DFT (r2SCAN) run on Li₁₃Cr₃Mn₂Si₁₀HF₁₀ (space group P4mm), (111) slab, NSP calculation (remark: may be polar) finished: surface energy σ = 1.0 J/m2
perturbation theory (r2SCAN) run on HfSn₂O₄ (space group P4₂/mbc), temperature: 900, bands: hse06, carriers: holes, doping: 19 finished: ε∞ (AMSET input) = 4.9
DFT (r2SCAN) run on ScTi₂VB₈ (space group Fmmm) finished: room-temperature resistivity = 10 micro-ohm cm
DFT (r2SCAN) run on PtIrO2 (space group R-3m) finished: average volume per atom = 12 Å^3/atom
r2SCAN+rVV10 run on Y₄CoSc₃W₄O₂₄ (space group P1), (31̄0) slab, NSP calculation finished: surface energy σ = 1.3 J/m2
DFT (r2SCAN) run on Sc3O4 (space group Cmmm) finished: reflectivity difference ΔR between polarisations at λ = 633 nm = 63 points, average interband ε2 from 800 to 2500 nm = 1.0, average C_abs/V of a small sphere in water (λ = 700–1350 nm) = 44.1 μm² per μm³, average C_abs/V of a small sphere in water (λ = 400–700 nm) = 7.0 μm² per μm³
hybrid DFT (HSE06) run on BiCuTe₂ (space group Pnma) finished: calculated lowest direct bandgap = 1.09 eV
r2SCAN+U run on LiYVWO₆ (space group P2₁) finished: D_calc = 6.27 g/cc, decomposition energy (negative if stable) = 38 meV per atom
r2SCAN+rVV10 run on Tm3As2S3 (space group I4/mmm) finished: shear elastic modulus = 56 GPa, Young's modulus E = 139 GPa
DFT-PBEsol run on Co₃RuGa₄ (space group Im3̄m) finished: average volume per atom = 12 Å^3/atom
r2SCAN with the gap of HSE06, with independent particles run on GeSbSe3 (space group R-3) finished: extinction coefficient k of the film at 365 nm = 2.24, n (film, λ = 365 nm) = 3.80
DFT (r2SCAN) run on BaAg7Al (space group Imm2), (001) surface finished: surface energy σ = 0.7 J/m2
r2SCAN+rVV10 run on As₂S₃ (space group Pnma) finished: shear elastic modulus = 13 GPa, Young's modulus E = 34 GPa [experiment: As2S3 (amorphous): shear modulus = 6.24 GPa (glass, listed for glass transition range); As2S3 (amorphous, glass): Young's modulus = 16 GPa]
DFT (r2SCAN) run on Cr₄RuC₄ (space group R3m) (remark: the magnetic order is undecided) finished: net magnetization = 0.0 μ_B/atom
DFT (r2SCAN) run on Sc₇Hf₂TaN₁₀ (space group P2/m), (103̄) slab finished: workfunction = 2.0 eV
r2SCAN, with independent particles run on cubic ScB₁₂ finished: extinction coefficient k of the film at 365 nm = 1.85, n (film, λ = 365 nm) = 2.91
DFT (r2SCAN) run on HfZrO (space group Cmmm), (021) surface finished: workfunction = 3.7 eV
phonons alone in r2SCAN, at 300 K run on Ti3AlO (space group Cmcm) finished: electron mean free path λ (300 K) = 3.8 nm, resistivity due to electron-phonon scattering at room temperature = 48.96 micro-ohm cm
DFT (r2SCAN) run on HfZr2Ta2O11 (space group C2) finished: D_calc = 6.62 g/cc, cohesive energy of the solid = 7.50 eV per atom
HSE06, on the structure from r2SCAN+U run on Cu3V2O8 (space group P21/c) finished: electronic contribution to the dielectric constant = 4.59
DFT (r2SCAN) run on Ta₂OsIr₃Zn₂ (space group P4₂/nnm) finished: net magnetization = 0.0 μ_B/atom
DFT (r2SCAN) run on half-Heusler ScNiBi finished: net magnetization = 0.0 μ_B/atom
hybrid DFT (HSE06) run on Cu3VO4 (space group Pmn21) finished: calculated lowest direct bandgap = 2.18 eV, D_calc = 5.39 g/cc, decomposition energy (negative if stable) = 61 meV per atom [experiment: Cu3VO4 (I-42m): optical gap = 1.17 eV (roughly, at an unstated temperature, by diffuse reflectance, on a powder)]
DD-RSH-CAM with spin-orbit coupling run on Mg₄Zr₁₃O₃₀ (space group P1̄) finished: calculated DD-RSH-CAM minimum direct gap minus fundamental gap = 0.08 eV